## C11b Cr$_2$Al, -1.6% (110) biaxial strain
MS2 results
average volume per atom: 12.0 Å3/atom

## TaPt2SSe5 (P3m1)
HSE06+D3(BJ) results
average volume per atom: 19.7 Å3/atom

## dehydroxylated pyrophyllite (Al$_2$Si$_4$O$_{11}$)
HSE06+D3(BJ) results
average volume per atom: 12.7 Å3/atom
lab value: volume 13.02 Å³/atom (diffraction)

## ordered Cu$_2$GeSe$_{0.5}$S$_{0.5}$Te$_2$ (Cm)
hybrid DFT (HSE06) results
average volume per atom: 24.6 Å3/atom

## Cu$_2$CdSiSeTe$_3$ (Cm), uniaxial strain ε = -3% along [100]
r2SCAN+SOC results
average volume per atom: 26.2 Å3/atom

## PbCdTe2 (P3m1)
r2SCAN+rVV10 results
average volume per atom: 33.9 Å3/atom

## Ba$_2$LaTaO$_6$ (R-3), -3% (0001) biaxial strain
vdW-DF2 results
average volume per atom: 16.8 Å3/atom

## Ca$_2$Pt$_2$Cd (C2/m)
DFT (r2SCAN) results
average volume per atom: 22.3 Å3/atom